Calculations on ilmenite CdTiO3 (space group R-3) with HSE yield a theoretical direct gap Eg^dir of 4.75 eV, a theoretical band gap in the presence of spin-orbit coupling of 4.66 eV, a density of 5.87 g/cm³ and a signed distance to the hull of all other phases (positive above) of -20 meV per atom. In experiments on CdTiO3 (R-3), the density is 5.8 g/cm³ (ilmenite). In experiments on CdTiO3 (R-3), the band gap is 3.98 eV (film, 125.07 nm, UV-Vis transmission) and the band gap is 4.0 eV (film, 151.04 nm, UV-Vis transmission).
Calculations on Ga₃O₃N (space group R3̄m, #166) with HSE yield a theoretical direct gap Eg^dir of 3.39 eV and a theoretical band gap in the presence of spin-orbit coupling of 3.39 eV.
Calculations on As₂S₅ (space group Fdd2, #43) with r²SCAN yield a theoretical direct gap Eg^dir of 2.43 eV.
Calculations on Nd₂O₂(O₂) (space group C2/m, #12) with HSE (remark: 4f levels left out) yield a theoretical direct gap Eg^dir of 5.49 eV.
With r²SCAN, we obtain for Na₂ZnGeSe₄ (space group I4̄, #82) a theoretical direct gap Eg^dir of 2.19 eV.
Calculations on CaSb₂Te₄ (space group R3̄m, #166) with HSE06+D3 yield a theoretical direct gap Eg^dir of 0.66 eV, a density of 6.16 g/cm³ and a signed distance to the hull of all other phases (positive above) of 47 meV per atom.
With HSE, we obtain for LuYO2(O2) (space group Cm) a theoretical direct gap Eg^dir of 5.93 eV and a theoretical band gap in the presence of spin-orbit coupling of 5.82 eV.
Calculations on Sr₂GeO₄ (space group P2₁/c, #14) with HSE yield a theoretical direct gap Eg^dir of 5.61 eV.